Computed values

Q: What does SevenNet-l3i5 (machine-learned potential) give for MoRu2Al6 in Fmmm, no. 69 ((001) plane strained biaxially by +1%)?
A: The mean atomic volume is 14.5 Å³/atom.

Task: estimate the PBEsol+D3 result for Ca6SnSiO2 in P4/mmm (-2.4% biaxial strain in the (110) plane).
Answer: mean atomic volume 19.9 Å³/atom

Task: estimate the DFT-PBEsol result for AgPbBi2Te4 in P2/m (at 2 GPa).
Answer: mean atomic volume 29.5 Å³/atom

Task: estimate the SevenNet-0 (machine-learned potential) result for BaPdCuGa in R3m, no. 160.
Answer: mean atomic volume 23.7 Å³/atom

Q: What does DFT-PBEsol give for V3FeAl2C2 in P3m1 (+1% biaxial strain in the (0001) plane)?
A: The mean atomic volume is 11.6 Å³/atom.

Task: estimate the PET-MAD-S 1.6 (machine-learned potential) result for ScInAl2N4 in Cmmm, no. 65 (external pressure of 6 GPa).
Answer: mean atomic volume 10.0 Å³/atom

Q: What does BLYP give for ilmenite-type CuVO3 in R-3, no. 148 (+1.5% uniaxial deformation along [0001])?
A: The mean atomic volume is 10.8 Å³/atom.

Q: What does MACE-MPA-0 (machine-learned potential) give for TaNb2WCo8 in P3m1, no. 156?
A: The mean atomic volume is 12.6 Å³/atom.

Q: What does MACE-MPA-0+D3(BJ) (machine-learned potential) give for β-gallium selenide in P63/mmc, no. 194 (-1% uniaxial deformation along [11-20])?
A: The mean atomic volume is 24.7 Å³/atom.
In experiments on unstrained GaSe (P63/mmc), the volume is 24.13 Å³/atom (diffraction).

Task: estimate the DFT-PBEsol result for Zr3TiTa6Si8 in P1, no. 1.
Answer: mean atomic volume 16.0 Å³/atom

Task: estimate the hybrid DFT (HSE06) result for UCo6Ge6 in P6/mmm (remark: doubtful).
Answer: mean atomic volume 13.3 Å³/atom

Task: estimate the DFT-PBEsol result for NaSrSb in P63/mmc, no. 194.
Answer: mean atomic volume 30.9 Å³/atom

Task: estimate the DFT-PBEsol result for Eu2H3I in P-3m1, no. 164.
Answer: mean atomic volume 17.1 Å³/atom

Task: estimate the hybrid DFT (HSE06) result for W5MoNi2 in P-4m2.
Answer: mean atomic volume 14.4 Å³/atom

Q: What does DFT (r2SCAN) give for Ba4SiGe3N8 in P-4?
A: The mean atomic volume is 15.5 Å³/atom.

Q: What does MS1 give for CrVO4-type gallium phosphate?
A: The mean atomic volume is 10.5 Å³/atom.
Measurements on GaPO4 (P3121) find a volume of 12.74 Å³/atom (293 K, diffraction).

Task: estimate the rev-vdW-DF2 result for vanadium pentasulfide in Pmmn, no. 59.
Answer: mean atomic volume 24.5 Å³/atom

Q: What does hybrid DFT (HSE06) give for CuAl2S3I in Cm, no. 8 (+1.5% uniaxial deformation along [100])?
A: The mean atomic volume is 22.9 Å³/atom.

Q: What does r2SCAN+D3(BJ) give for SnW3S3Se5 in P3m1?
A: The mean atomic volume is 20.6 Å³/atom.

Q: What does GFN1-xTB (tight binding) give for VW3Se8 in Pmm2?
A: The mean atomic volume is 18.0 Å³/atom.

Q: What does DFT-PBEsol give for Mn4Fe2Pd2CoNi3 in I4mm, no. 107?
A: The mean atomic volume is 12.3 Å³/atom.

Q: What does optPBE-vdW give for C10HgMn2O10 in P-1, no. 2 (external pressure of 1.5 GPa)?
A: The mean atomic volume is 14.4 Å³/atom.
Measurements on C10HgMn2O10 (P-1) at ambient pressure find a volume of 16.19 Å³/atom (diffraction).

Task: estimate the r2SCAN+rVV10 result for Al3N2As in R32.
Answer: mean atomic volume 20.0 Å³/atom

Q: What does DFT-PBEsol give for InAl3PAs3 in Pmm2?
A: The mean atomic volume is 23.5 Å³/atom.